wadeite-type K2TiSi3O9: calculated and measured properties

Formation energy. Calculations give -2.995 eV/atom with r2SCANh, -2.844 eV/atom with HSE, -2.968 eV/atom with r²SCAN and -3.011 eV/atom with r2SCAN+rVV10. Measurements give -4395.1 kJ/mol, or -3.0368 eV/atom (formation enthalpy, wadeite, 298 K, drop-solution calorimetry).

Volume. Calculations give 13.1 Å³/atom with r2SCANh, 13.3 Å³/atom with HSE, 13.02 Å³/atom with r2SCAN+rVV10 and 13.19 Å³/atom with r²SCAN. Experiment gives 13.14 Å³/atom (diffraction) and 13.16 Å³/atom (diffraction).